Simulation summary

Q: What does DFT-PBE give for ZrGe (space group Cmcm)?
A: The volume is 19 Å3/atom.

Task: estimate the DFT-PBE result for Al8P7As (space group R3m) (+1.5% biaxial strain in the (0001) plane, other dimensions held).
Answer: mean NN distance 2.402 Å, min. As–1NN distance 2.457 Å and longest As–neighbour distance in the first coordination sphere 2.488 Å

Q: What does PW91 give for villiaumite (sodium fluoride)?
A: The volume is 13 Å3/atom.
Experimentally, it has a volume of 12.49 Å³/atom (341 K, diffraction).

Task: estimate the DFT-PBEsol result for Ag2Cu2Al (space group R3m) (-0.8% biaxial strain in the (0001) plane).
Answer: relative change in the (0001) interplanar spacing 0.659 %

Q: What does DFT-r2SCAN give for AuSi2N3 (space group Cmc21) (+1.2% biaxial strain in the (100) plane) (remark: doubtful)?
A: The hole eff. mass (directional harmonic avg.) is 1.253 m0.

Q: What does DFT-r2SCAN give for VFeSr2O6 (space group P4/mmm, #123)?
A: The net spin moment is 0.4 μB/atom.

Task: estimate the SevenNet-0 (machine-learned potential) result for BiVO4 (bismuth vanadate) (space group P-4m2, #115) (remark: doubtful: it relaxed to a cell whose proportions differ from the given one's by over 8%; without LO-TO splitting).
Answer: highest Γ-point phonon frequency 532 cm^-1
As measured, BiVO4 (monoclinic scheelite (clinobisvanite), C2/c) has a highest zone-centre phonon of 826 cm⁻¹ (powder, Raman spectroscopy).

Task: estimate the SevenNet-l3i5 (machine-learned potential) result for Cd4SSeTe2 (space group P3m1) (P3m1 order with 40% unlike pairs).
Answer: ΔE relative to the P3m1 ordered structure (20% unlike pairs) 1.418 meV per atom

Task: estimate the DFT-r2SCAN result for SnZrPb2O6 (space group P4mm, #99) (lattice fixed to that of Pb2ZrTiO6).
Answer: CBM effective mass 0.36 m0

Task: estimate the SevenNet-l3i5 (machine-learned potential) result for GaCsF4 (space group I-4m2, #119).
Answer: volume 22 Å3/atom

Task: estimate the DFT-r2SCAN result for an isolated sheet of CdTeMoO6 (uniaxially strained in-plane by +1.5%, normal to a shortest lattice vector).
Answer: total energy per atom referenced to zero strain 0.026 meV per atom and 2D uniaxial stress σ (positive in tension) 0.398 N/m

Q: What does DFT-PBEsol give for Ga2Al3P2As3 (space group R3m) (+2% uniaxial strain along [1-100])?
A: The hole eff. mass (directional harmonic avg.) is 0.214 m0, the total energy per atom referenced to zero strain is 3.043 meV per atom and the uniaxial stress (tension positive) is 2.297 GPa.

Task: estimate the MEAM (force field) result for CuZr3 (space group Pm-3m, #221) (-1.5% strain along the [111] axis, no transverse cell relaxation).
Answer: total energy per atom referenced to zero strain 2.562 meV per atom and uniaxial stress (tension positive) -2.750 GPa

Q: What does revPBE give for Al2Ir (space group P4/mmm, #123)?
A: The K0 is 146 GPa.

Task: estimate the CHGNet 0.3.0 (machine-learned potential) result for PbZrO3 (space group Amm2).
Answer: volume 15 Å3/atom
In the lab, PbZrO3 (Amm2) shows a volume of 14.36 Å³/atom (diffraction).

Q: What does DFT-PBE give for Ni3Al (trinickel aluminide) (space group Fm-3m, #225)?
A: The average vF is 2.983 10⁵ m/s.

Task: estimate the LDA+U result for CuMoP2S6 (space group C2).
Answer: net spin moment 0.3 μB/atom

Q: What does r2SCAN+rVV10 give for ReTiS2Te2 (space group P-6m2, #187) (1 GPa)?
A: The average DOS within approximately ±0.2 eV of the Fermi level is 0.570 states/eV per atom.

Task: estimate the SevenNet-l3i5+D3(BJ) (machine-learned potential) result for In2AlAsSb2 (space group P3m1) (at 2 GPa) (remark: without LO-TO splitting).
Answer: highest Γ-point phonon frequency 359 cm^-1

Q: What does RPBE give for BaSiO3 (barium metasilicate) (space group Amm2, #38) (biaxially strained by +2% in the (001) plane)?
A: The computed smallest direct gap is 2.750 eV.

Task: estimate the DFT-PBE result for W2NbTa2C5 (space group R-3m, #166) (2.5 GPa).
Answer: volume 11 Å3/atom

Q: What does BLYP give for wurtzite GaP (space group P63mc)?
A: The C33 is 155.0 GPa, the C44 is 40.83 GPa, the Voigt-Reuss-Hill Poisson ratio ν_VRH is 0.198, the Vickers hardness (empirical model) is 7.374 GPa, the longitudinal acoustic velocity (polycrystalline average) is 5.840 km/s and the aggregate shear-wave velocity VS is 3.583 km/s.
Experimentally, GaP (F-43m) has a Poisson's ratio of 0.305 (298 K), a Knoop hardness of 945 kgf/mm² (300 K), a longitudinal speed of sound of 6.32 km/s (298 K) and a transverse speed of sound of 3.75 km/s.

Q: What does DFT-PBE give for powellite (calcium molybdate) (biaxially strained by -1% in the (001) plane)?
A: The computed smallest direct gap is 3.336 eV.
Experimentally, unstrained CaMoO4 (I41/a) has a band gap of 4.76 eV (single crystal, optical absorption edge).

Task: estimate the DFT-PBE result for InSc3N4 (space group P-43m, #215) (biaxially strained by +1% in the (111) plane).
Answer: lattice parameter along the a axis 4.950 Å, D_calc 4.187 g/cc, mean NN distance 2.124 Å, min. N–1NN distance 2.111 Å, longest N–neighbour distance in the first coordination sphere 2.211 Å and relative change in the (111) interplanar spacing -0.812 %

Q: What does SevenNet-0 (machine-learned potential) give for LuMgKH6 (space group P3m1, #156) (remark: doubtful: it relaxed to a cell whose proportions differ from the given one's by over 8%)?
A: The E_f is -0.3 eV atom⁻¹.

Q: What does DFT-PBEsol give for ZnMgO2 (space group P3m1, #156) (remark: doubtful: it includes the strain energy of another functional's geometry)?
A: The E_f is -2.1 eV atom⁻¹.

Task: estimate the DFT-HSE06 result for B2NP (space group P3m1, #156).
Answer: computed band gap 1.0 eV

Q: What does r2SCAN+D3(BJ) give for SnAg (space group Pm-3m, #221) (remark: doubtful)?
A: The average vF is 12.82 10⁵ m/s.

Task: estimate the DFT-PBE result for Zr3Hf2O10 (space group I4/mmm, #139) (biaxially strained by -1.5% in the (001) plane).
Answer: computed band gap 3.2 eV

Task: estimate the DFT (LDA) result for AgTiTeSe (space group R3m, #160) (8 GPa).
Answer: volume 19 Å3/atom

Task: estimate the SevenNet-l3i5 (machine-learned potential) result for MnFeCo6 (space group Fm-3m) (on the lattice of MnFePd6).
Answer: longitudinal acoustic velocity (polycrystalline average) 4.148 km/s, aggregate shear-wave velocity VS 2.196 km/s and θD from elastic constants 297.4 K

Task: estimate the DFT-PBE result for Bi4Ti3O12 (bismuth titanate) (space group C2/m, #12).
Answer: closest interatomic contact involving bismuth 2.222 Å